## B2 ZrRu
rSCAN results
calculated electronic band gap: 0.00 eV

## LaY3Sb2Se2 [Pm], -1.5% biaxial strain in the (100) plane
hybrid DFT (HSE06) results
calculated electronic band gap: 0.00 eV

## Tl₂Ga₃P₃S₃ [#6], in the Tl₂In₃P₃S₃ lattice
DFT (r2SCAN) results
calculated electronic band gap: 0.45 eV

## MgCu₄Al [#216]
r2SCAN+SOC results
calculated electronic band gap: 0.00 eV

## Rb₂NaInI₄ [#10], +1.5% equibiaxial strain in (100)
TASK results
calculated electronic band gap: 4.37 eV

## YMnRuGe₂ [#22]
DFT (LDA) results
calculated electronic band gap: 0.00 eV

## Cu₂CdSnSTe₃ [#8], under 0.5 GPa
DFT (r2SCAN) results
calculated electronic band gap: 0.19 eV

## La₂RhAu [#160]
WC results
calculated electronic band gap: 0.00 eV

## Mn₂SnS₄ [#65], [010]–[100] shear strain: +2.25%
OFR2 results
calculated electronic band gap: 0.35 eV

## magnesium cyanamide [#194]
B3LYP results
calculated electronic band gap: 5.39 eV

## Pb₂CdS₂Se [#156]
hybrid DFT (HSE06) results
calculated electronic band gap: 1.18 eV

## Zr₄Mo [#12], in the Ta₄Mo lattice
hybrid DFT (HSE06) results
calculated electronic band gap: 0.00 eV

## Cu₅AgSi [#123]
hybrid DFT (HSE06) results
calculated electronic band gap: 0.00 eV

## CaPdAlSi₂ [#119]
hybrid DFT (HSE06) results
calculated electronic band gap: 0.00 eV

## Ti6Al2C [Fm-3m]
DFT (r2SCAN) results
calculated electronic band gap: 0.00 eV

## ordered Rb₀.₅K₀.₅ZnSb [#164]
PBE0 results
calculated electronic band gap: 1.90 eV

## Ti6Ga2As [P-62m]
hybrid DFT (HSE06) results
calculated electronic band gap: 0.00 eV

## copper metaborate [#15]
hybrid DFT (HSE06) results
remark: not the ground state
calculated electronic band gap: 3.31 eV
expt.: CuB2O4 (tetragonal, I-42d): band gap 4.0 eV (single crystal, optical absorption)

## HfNbTi₂C₄ [#10]
DFT (PBEsol) results
calculated electronic band gap: 0.00 eV

## CaAgSeCl [#166], +1.5% equibiaxial strain in (0001)
HSE06+D3 results
calculated electronic band gap: 2.62 eV

## CdTiTeO₆ [#149]
hybrid DFT (HSE06) results
calculated electronic band gap: 3.71 eV

## ordered Zr₀.₇₅Ti₀.₂₅Te₂ [#166]
HISS+SOC results
calculated electronic band gap: 0.00 eV

## HfTaCSb [#186]
r2SCAN+rVV10 results
calculated electronic band gap: 0.00 eV

## LuRhPtAu [Pmmm]
SCAN results
calculated electronic band gap: 0.00 eV